Simulation summary

CoNi2Si6 (I4/mmm); DFT (PBE); lattice constant a 3.819 Å; lattice constant c 16.19 Å; density 4.848 g/cm³; mean distance to the nearest neighbour 2.325 Å
ScTeCl, atomically thin sheet, lattice fixed to that of GaTeCl; DFT (LDA); ionization potential 7.26 eV
TiNiTl (P-62m); DFT (LDA); net magnetic moment 0.05 μB per atom
ordered In0.5Ga0.5Se, atomically thin sheet, lattice fixed to that of InGaS2; HSE06@PBE (remark: doubtful); ionization potential 5.92 eV
rock-salt AlSb (Fm-3m); DFT (LDA); bulk modulus 70 GPa [experiment: AlSb (zincblende, F-43m): bulk modulus = 58 GPa]
TiO2(B) (C2/m); DFT (PBEsol); volume 11.8 Å³ per atom [experiment: TiO2 (P42/mnm): volume = 10.39 Å³/atom (diffraction)]
MoSiC2 (P63mc); DFT (PBEsol); volume 11.5 Å³ per atom
NaTaSO2 (P4/mmm), -1% biaxial strain in the (110) plane; HSE06@PBE; theoretical smallest direct gap 2.577 eV
CdCl2-type NiCl2, at 1.5 GPa; DFT (LDA); largest spin moment on one atom 1.347 μB [experiment: NiCl2 (R-3m) at ambient pressure: ordered moment = 2.11 μB (for Ni)]
MgZn5STe5 (P3m1); PET-MAD-S 1.6 (machine-learned potential) (remark: without LO-TO splitting); highest zone-center phonon frequency 316 cm⁻¹
Y3PbC (Pm-3m); PET-MAD-S 1.6 (machine-learned potential); formation energy -0.75 eV per atom
Y3Si6N11 (P4bm), +2% uniaxial deformation along [001]; DFT (PBE); volume 12.3 Å³ per atom
BiTaTe4 (P-6m2), -1.5% uniaxial deformation along [11-20]; optB88-vdW; density of states within about 0.2 eV of the Fermi level 0.883 states/eV per atom
ScP2S4Cl (P4/mmm); DFT (PBEsol); volume 22.1 Å³ per atom
ordered Ba0.5Sr0.5Hf0.5Zr0.5O3 (F-43m); HSE06@PBE; theoretical smallest direct gap 5.227 eV
Ni7Ru (Fm-3m); AM05; spin polarisation near the Fermi level -44.68 %; largest spin moment on one atom 0.754 μB